First-principles data

In experiments on SnS2 (P-3m1), the smallest direct gap is 2.88 eV (optical measurement) and the band gap is 2.21 eV (single crystal, grown by chemical vapor transport). At the HSE06 level, SnS2 (R-3m) shows a theoretical least direct gap of 2.18 eV, a theoretical band gap with spin-orbit coupling of 1.96 eV and a theoretical least direct gap with spin-orbit coupling of 2.18 eV. According to HSE06, kaolinite Al₂Si₂O₅(OH)₄ has a theoretical least direct gap of 7.17 eV and a theoretical band gap with spin-orbit coupling of 7.07 eV. According to HSE06, spinel CdRh₂O₄ has a theoretical least direct gap of 2.75 eV and a theoretical band gap with spin-orbit coupling of 2.75 eV. According to HSE06, monoclinic Ag₂SiF₇ (C2/c) has a theoretical least direct gap of 1.34 eV. According to HSE06, triclinic Ba₂Cu₂Te₄O₁₁Br₂ (P1̄) has a theoretical least direct gap of 2.99 eV and a theoretical band gap with spin-orbit coupling of 2.96 eV. At the HSE06 level, tetragonal Ag₂HgSiS₄ (I4̄2m) shows a theoretical least direct gap of 1.70 eV, a theoretical band gap with spin-orbit coupling of 1.53 eV and a theoretical least direct gap with spin-orbit coupling of 1.68 eV. At the HSE06 level, tetragonal KBe₄P₃ (P4/mmm) shows a theoretical least direct gap of 1.65 eV and a theoretical band gap with spin-orbit coupling of 1.30 eV. According to r2SCAN, monoclinic Na₃ErSc₂Se₆ (C2/m) (remark: 4f levels left out) has a theoretical least direct gap of 2.39 eV. According to HSE06, tetragonal Li₂UNpN₄ (I4̄m2) has a theoretical least direct gap of 2.07 eV. According to HSE06, BaCuAmS3 (Cmcm) has a theoretical least direct gap of 1.72 eV. According to GW (G0W0 from r²SCAN), tetragonal Ti₂RuPdSb₂ (I4̄2d) has a theoretical least direct gap of 1.07 eV, a quasiparticle weight at valence top of 0.71, a quasiparticle weight at conduction bottom of 0.70, a theoretical band gap with spin-orbit coupling of 0.87 eV and a theoretical least direct gap with spin-orbit coupling of 1.03 eV. According to HSE06, monoclinic MgP₂O₆ (C2/c) has a theoretical least direct gap of 7.88 eV and a theoretical band gap with spin-orbit coupling of 7.74 eV. At the r²SCAN+U level, monoclinic Sr₂ScUO₆ (P2₁/c) shows a theoretical least direct gap of 2.64 eV and a theoretical band gap with spin-orbit coupling of 2.41 eV. In the lab, Li3TaO4 (alloy, Fm-3m) shows a smallest direct gap of 4.95 eV (diffuse reflectance) and a band gap of 4.65 eV. At the GW (G0W0 from r²SCAN) level, monoclinic Li₃TaO₄ (P2/c) shows a theoretical least direct gap of 7.16 eV, a quasiparticle weight at valence top of 0.78, a quasiparticle weight at conduction bottom of 0.82, a theoretical band gap with spin-orbit coupling of 7.06 eV and a theoretical least direct gap with spin-orbit coupling of 7.13 eV. According to HSE06, triclinic Li₂La₃CmSb₂O₁₂ (P1) has a theoretical least direct gap of 5.80 eV and a theoretical band gap with spin-orbit coupling of 5.03 eV. According to HSE06, orthorhombic Cs₅RuO₄F₂ (Amm2) has a theoretical least direct gap of 1.79 eV. At the HSE06 level, monoclinic C₁₀H₁₀N₆O (C2/c) shows a theoretical least direct gap of 4.34 eV and a theoretical band gap with spin-orbit coupling of 4.34 eV. According to HSE06, Lu3TaO7 (Cmcm) has a theoretical least direct gap of 5.01 eV, a theoretical band gap with spin-orbit coupling of 4.95 eV and a theoretical least direct gap with spin-orbit coupling of 4.97 eV. At the HSE06 level, rhombohedral YInS₂ (R3m) shows a theoretical least direct gap of 2.53 eV and a theoretical band gap with spin-orbit coupling of 1.46 eV. According to HSE06, monoclinic Na₂UPuS₄ (P2/m) has a theoretical least direct gap of 0.53 eV. According to HSE06, MgZn2Ti3O8 (C2/m) has a theoretical least direct gap of 1.76 eV. According to r²SCAN+rVV10, Na2CdGe2Se6 (Cc) has a theoretical least direct gap of 1.91 eV. At the HSE06 level, triclinic NiIrSe₆ (P1̄) shows a theoretical least direct gap of 1.08 eV and a theoretical band gap with spin-orbit coupling of 0.88 eV. At the HSE06 level, monoclinic MnCrO₄ (P2/c) shows a theoretical least direct gap of 1.53 eV.